Crystal	Space group	Case	lab value	Functional	Remark	Result
tetragonal ordered Sc0.75Al0.25N	I4/mmm	(001) in-plane biaxial strain of +1%	-	PBEsol	doubtful: the gap is so narrow that the bands may be inverted	harmonic mean of the directional hole effective masses 0.334 m₀
Cu2O	Pn-3m	-1.5% biaxial strain in the (001) plane, other dimensions held	unstrained Cu2O (Pn-3m): hole mass = 0.56 m_e	WC	-	harmonic mean of the directional hole effective masses 0.332 m₀; strain energy per atom 6.734 meV/atom; average in-plane stress (tensile positive) -4.308 GPa
YIn2Cu3O6	C2/m	-	-	PBEsol+U	doubtful	harmonic mean of the directional hole effective masses 2.830 m₀
zinc-blende AlP	F-43m	-1% biaxial strain in the (001) plane	-	PBEsol	-	harmonic mean of the directional hole effective masses 0.347 m₀; strain energy per atom 1.686 meV/atom; average in-plane stress (tensile positive) -1.294 GPa
rhombohedral MgGeO2	R-3m	-	-	SCAN	-	harmonic mean of the directional hole effective masses 0.534 m₀
trigonal ordered Mg0.5Zn0.5Se	P3m1	-	-	PBE	-	harmonic mean of the directional hole effective masses 0.354 m₀
tetragonal ordered In0.5Al0.5P	P-4m2	-	-	PBEsol	-	harmonic mean of the directional hole effective masses 0.246 m₀
tetragonal InAl2PAs2	I-4m2	-	-	PBEsol	-	harmonic mean of the directional hole effective masses 0.202 m₀; Hill-averaged shear modulus GH 35.71 GPa; modulus of elasticity (Hill average) 91.73 GPa; elastic constant C11 127.3 GPa; elastic constant C12 32.35 GPa
rhombohedral GeC	R-3m	-1.2% uniaxial deformation along [0001]	-	GLLB-SC	-	harmonic mean of the directional hole effective masses 0.316 m₀
rock-salt CaO	Fm-3m	-	-	PBEsol	-	harmonic mean of the directional hole effective masses 0.816 m₀
trigonal ScInGaN3	P3m1	-	-	LAK	-	harmonic mean of the directional hole effective masses 0.688 m₀
tetragonal ordered In0.25Ga0.5Al0.25As	P-4m2	fixed InGa2AlP4 cell	-	SCAN	-	harmonic mean of the directional hole effective masses 0.176 m₀
cubic Rb2S	-	-	-	PBEsol	doubtful	harmonic mean of the directional hole effective masses 2.480 m₀
tetragonal GaAl2P2As	I-4m2	-	-	rSCAN	-	harmonic mean of the directional hole effective masses 0.282 m₀
tetragonal TiSiC2	P-4m2	(110) in-plane biaxial strain of -2%	-	PBEsol	-	harmonic mean of the directional hole effective masses 1.143 m₀; Hill-averaged shear modulus GH 56.95 GPa; modulus of elasticity (Hill average) 156.0 GPa; strain energy per atom 5.606 meV/atom; average in-plane stress (tensile positive) -3.888 GPa
wurtzite MgO	P63mc	on the lattice of ZnO	-	LDA	-	harmonic mean of the directional hole effective masses 1.065 m₀
cubic ZnO	F-43m	-1.2% uniaxial deformation along [110]	unstrained ZnO (P63mc): shear modulus = 47 GPa, Young's modulus = 116 GPa (ceramic, 298 K, 1.8% porosity); unstrained ZnO (wurtzite, P63mc): hole mass = 0.59 m_e	PBEsol	-	harmonic mean of the directional hole effective masses 0.342 m₀; Hill-averaged shear modulus GH 38.40 GPa; modulus of elasticity (Hill average) 106.1 GPa; strain energy per atom 0.750 meV/atom; uniaxial stress (+ tensile, − compressive) -1.273 GPa
B6P	R-3m	+2.4% biaxial strain in the (0001) plane	-	WC	doubtful	harmonic mean of the directional hole effective masses 0.701 m₀
tetragonal YTaO4	I4_1/amd	-	YTaO4 (P2/c): Young's modulus = 182 GPa (film, nanoindentation)	PBE	-	harmonic mean of the directional hole effective masses 4.666 m₀; Hill-averaged shear modulus GH 38.97 GPa; modulus of elasticity (Hill average) 106.0 GPa; elastic constant C11 222.8 GPa; elastic constant C12 67.33 GPa
B2NP	P3m1	+1.5% biaxial strain in the (0001) plane, other dimensions held	-	GFN1-xTB (tight binding)	-	harmonic mean of the directional hole effective masses 0.365 m₀; strain energy per atom 6.207 meV/atom; average in-plane stress (tensile positive) 7.096 GPa
tetragonal GaBP2	P-4m2	-	-	LAK	-	harmonic mean of the directional hole effective masses 0.264 m₀
K3OI	Pm-3m	at 4 GPa	-	r2SCAN	-	harmonic mean of the directional hole effective masses 1.251 m₀
altaite (PbTe)	-	-	hole mass = 0.2 m_e (overall value), shear modulus = 22.6 GPa, Young's modulus = 58 GPa, C11 = 107.2 GPa (302 K, ultrasonic pulse-echo), C12 = 7.7 GPa (single crystal, 298 K, adiabatic)	PBEsol	-	harmonic mean of the directional hole effective masses 0.100 m₀; Hill-averaged shear modulus GH 27.32 GPa; modulus of elasticity (Hill average) 68.18 GPa; elastic constant C11 126.5 GPa; elastic constant C12 4.31 GPa
zinc-blende CdTe	F-43m	-	hole mass = 0.63 m_e (zincblende, 300 K)	PBE	-	harmonic mean of the directional hole effective masses 0.135 m₀
rhombohedral ordered Mg0.5Cd0.5GeO3	R3	-	-	SCAN	-	harmonic mean of the directional hole effective masses 2.116 m₀
3C-SiC	F-43m	-	hole mass = 0.45 m_e (3C)	LDA	-	harmonic mean of the directional hole effective masses 0.507 m₀
cubic CdF2	-	10 GPa	CdF2 (Fm-3m) at ambient pressure: shear modulus = 33 GPa; CdF2 (cubic, Fm-3m) at ambient pressure: C12 = 67 GPa; CdF2 (fluorite, Fm-3m) at ambient pressure: C11 = 184 GPa (single crystal, 295 K)	PBEsol	-	harmonic mean of the directional hole effective masses 2.822 m₀; Hill-averaged shear modulus GH 38.06 GPa; modulus of elasticity (Hill average) 105.6 GPa; elastic constant C11 232.6 GPa; elastic constant C12 118.9 GPa
trigonal GaBNP	P3m1	(0001) in-plane biaxial strain of +2.4%	-	PBEsol	-	harmonic mean of the directional hole effective masses 0.380 m₀; Hill-averaged shear modulus GH 111.9 GPa; modulus of elasticity (Hill average) 265.1 GPa; elastic constant C11 301.4 GPa; elastic constant C12 50.64 GPa
rhombohedral ordered Sc0.5Ga0.25Al0.25N	R3m	-	-	LDA	-	harmonic mean of the directional hole effective masses 0.670 m₀
YScGaN3	P3m1	on the lattice of YScInN3	-	PBE+SOC	-	harmonic mean of the directional hole effective masses 0.605 m₀
orthorhombic Rb6TeSe2	Immm	-	-	LDA	doubtful	harmonic mean of the directional hole effective masses 2.082 m₀
MgHgS2	P-4m2	-	-	PBEsol	-	harmonic mean of the directional hole effective masses 0.342 m₀; Hill-averaged shear modulus GH 16.69 GPa; modulus of elasticity (Hill average) 45.74 GPa; elastic constant C11 90.07 GPa; elastic constant C12 38.80 GPa